Computed values

Compound	Space group	System	Method	Cell volume per atom [Å^3/atom]	measured
tetragonal rutile tin dioxide	-	(001)-plane biaxial strain: +3.6%	PET-OMat-S+D3(BJ) (machine-learned potential)	13	unstrained SnO2 (P42/mnm): volume = 11.92 Å³/atom (diffraction)
ordered Zr0.25Ti0.75Si	P21/m	-	DFT (PBEsol)	15	-
cubic Laves phase HfZn2	-	-	DFT (r2SCAN)	16	volume = 16.34 Å³/atom (diffraction)
GaB3As2Sb2	P3m1	under uniaxial strain of +0.8% in the [0001] direction	SevenNet-l3i5 (machine-learned potential)	18	-
chalcopyrite magnesium silicon phosphide	-	under uniaxial strain of -0.8% in the [001] direction	DFT (PBEsol)	21	unstrained MgSiP2 (I-42d): volume = 20.65 Å³/atom (diffraction)
alpha-silicon nitride	-	at 3 GPa	DFT (PBE)	11	Si3N4 (P31c) at ambient pressure: volume = 10.49 Å³/atom (diffraction)
AlBi2FeO6	R3	-	PET-OMat-S (machine-learned potential)	12	-
SrAu5	P6/mmm	-	r2SCAN+D3(BJ)	21	volume = 21.10 Å³/atom (diffraction)
MnO2 (manganese dioxide)	Fd-3m	(001)-plane biaxial strain: -0.75%	DFT (PBEsol)	11	unstrained MnO2 (P42/mnm): volume = 9.21 Å³/atom (diffraction)
Rb2Ag4Co2O5	P21/c	-	PBE+U	22	-
ordered Sn0.5Ge0.25Si0.25O2	Pmmm	-	BLYP	12	-
tetragonal BaNi2As2	-	-	MACE-MPA-0 (machine-learned potential)	20	-
ordered GaTe0.25Se0.5S0.25	P3m1	-	PBE+D3(BJ)	25	-
Zn6WTeN8	Pm	-2.4% uniaxial strain along [001]	DFT (PBEsol)	12	-
Cu2Al3	P-3m1	(0001)-plane biaxial strain: +0.8%	DFT (r2SCAN)	15	-
CdSiSbCl	P3m1	-	rev-vdW-DF2	29	-